Calculated properties

r²SCAN predicts that orthorhombic Zr₃MoPd₂Si₃ (Amm2) has a formation energy from the elements of -0.92 eV/atom.
rMS-RPBEl predicts that orthorhombic MgZn₃Se₃Te (Pmm2) has an atomic volume of 25.7 Å³/atom.
sX-LDA gives tetragonal Zn₄SSe₃ (I4̄2m) (uniaxially strained by +2% along [001]) a theoretical Eg of 2.39 eV.
BLYP predicts that rhombohedral Ba₂NF (R3̄m) (biaxially strained by +1.6% in the (0001) plane) has a strain energy of 4.004 meV/atom and an average in-plane stress (tensile positive) of 1.602 GPa.
PET-OMAD-S (machine-learned potential) gives Mg2SnS3O (Cm) (+1.8% shear strain between [001] and [010]) a strain energy of 0.384 meV/atom and a shear stress τ of 0.319 GPa.
r²SCAN gives tetragonal LaHg₃Al (I4mm) (biaxially strained by +1% in the (001) plane) (remark: without LO-TO splitting) an ω_max(Γ) of 294 1/cm.
r²SCAN gives Ta2CN (P3m1) (-2% biaxial strain in the (0001) plane) an εzz (z normal to the (0001) plane) of 1.786 %.
HSE06+D3 predicts that monoclinic nitrogen(IV) oxide (6 GPa) has a theoretical lowest direct bandgap of 4.136 eV.
HSE gives Lu2ZnTiO6 (R-3) (on the lattice of La2ZnTiO6) a theoretical Eg of 4.83 eV.
r²SCAN+SOC predicts that OsHBr6 (C2/m) (at 8 GPa) has a net magnetization of 0.00 μ_B/atom.
vdW-DF-C09 gives trigonal Ga₂B₄As₃Sb₃ (P3m1) (biaxially strained by +2% in the (0001) plane) (remark: doubtful: the gap is so narrow that the bands may be crossed or inverted) a theoretical Eg of 0.12 eV.
r²SCAN+SOC gives hcp Ni (P63/mmc) (+4.5% shear strain between [1-100] and [11-20]) a net magnetization of 0.68 μ_B/atom. When unstrained Ni (Fm-3m) is measured, the saturation moment per atom is 0.6 μB (bulk value).
BLYP predicts that trigonal BaLaPt₂Zn₂ (P3̄m1) has an atomic volume of 26.1 Å³/atom.
optB88-vdW gives tetragonal ScPt₂Ag (P4/mmm) a formation energy from the elements of -0.79 eV/atom.
AM05 gives monoclinic B₅N₂SbPAs (Cm) a theoretical Eg of 0.00 eV.
evGW0@PBEsol predicts that tetragonal ZnGa₂GeN₄ (I4̄2m) has a theoretical Eg of 3.13 eV. Measurements on ZnGa2GeN4 (alloy, P63mc) find a band gap of 3.02 eV.
DFT-LDA gives tetragonal PbSbO₂I (I4mm) (remark: doubtful: it includes the strain energy of another functional's geometry) a formation energy from the elements of -1.35 eV/atom.
mBEEF predicts that orthorhombic RbCa₂TaO₅ (Immm) (remark: doubtful) has a harmonic mean of the directional hole effective masses of 2.421 m_0.
r²SCAN gives La2YLuO6 (P-6m2) a formation energy from the elements of -3.50 eV/atom.
GGA-PBEsol predicts that Mg2AlGa3O8 (R-3m) has an atomic volume of 10.2 Å³/atom.
DFT-LDA gives rhombohedral CuGaC₄PN₃ (R3m) a highest Γ-point phonon frequency of the simulation cell of 2268 1/cm.
DFT-LDA predicts that trigonal Cd₄Zn₄S₇Se (P3m1) has a theoretical Eg of 0.50 eV.
GGA-PBEsol predicts that cubic HfPdAgIn (F4̄3m) has a formation energy from the elements of -0.42 eV/atom.
vdW-DF2 gives tetragonal lithium auride (LiAu) (P4/nmm) (superlattice, 4/4 stacking) an atomic volume of 20.7 Å³/atom.